crystal	symmetry	case	method	volume [Å3/atom]	measured
Hf3ZrO8	P-1	-	DFT (PBE)	11.3	-
InBAsSb	R3m	-	r2SCAN meta-GGA	23.3	-
ScBN2	P4/mmm	-	rSCAN	9.3	-
orthorhombic ZrGeO₄	#31	-	rigid-ion Morse (force field)	11.1	ZrGeO4 (I41/a): volume 10.41 Å³/atom (diffraction)
MgS	F-43m	-	MACE-MPA-0 (machine-learned potential)	23.2	MgS (Fm-3m): volume 17.61 Å³/atom (diffraction)
HgZn3S3Se	P3m1	-	MACE-MPA-0 (machine-learned potential)	22.7	-
hexagonal Al₃Ta₃As₈	#174	-	PET-OMat-S (machine-learned potential)	25.5	-
β-TaNO	P21/c	-3.6% uniaxial strain along [001]	r2SCAN meta-GGA	10.5	unstrained TaNO (P21/c): volume 10.66 Å³/atom (diffraction)
GaAlN2	C2/m	-	r2SCAN meta-GGA	8.8	-
tetragonal PbAu₂O₄	#88	-	MACE-MPA-0 (machine-learned potential)	14.6	-
tetragonal KBiF₆	#132	2 GPa	PET-OMat-S (machine-learned potential)	17.4	KBiF6 (P-4c2) at ambient pressure: volume 17.33 Å³/atom (diffraction)
orthorhombic ordered Cd₀.₅Zn₀.₅S₀.₅Se₀.₅	#26	-	Stillinger-Weber (force field)	23.7	-
tetragonal Cu₂PbTiO₄	#119	-	PET-OMat-S (machine-learned potential)	13.2	-
trigonal Zr₂NbO₆	#164	-	SevenNet-0 (machine-learned potential)	11.1	-
tetragonal SrAgSeH	#129	-	DFT (PBEsol)	19.1	-
cubic TiP	#225	initial space group C2/m	DFT-LDA	14.6	-
TlGaSSe	P3m1	-	PBE+D4	25.7	-
orthorhombic ordered Sn₀.₃Ge₀.₃Si₀.₄	#44	+0.75% (001) biaxial strain	GFN1-xTB (tight binding)	25.7	-
SnSi3CGe3	Cm	-0.75% biaxial strain in the (001) plane	MACE-MPA-0 (machine-learned potential)	19.6	-
tetragonal Cu	#139	-	EAM (force field)	11.8	Cu (Fm-3m): volume 11.79 Å³/atom (293 K, diffraction)
monoclinic GaTaAs₂Br₂	#6	1 GPa	PBE+D3(BJ)	22.3	-
monoclinic TaNbCN	#6	+2% (001) biaxial strain	DFT (PBEsol)	11.3	-
L11 PtPd	-	-	DFT (PBEsol)	14.7	-
CuAlAs2P2	C2	-	DFT (PBEsol)	18.6	-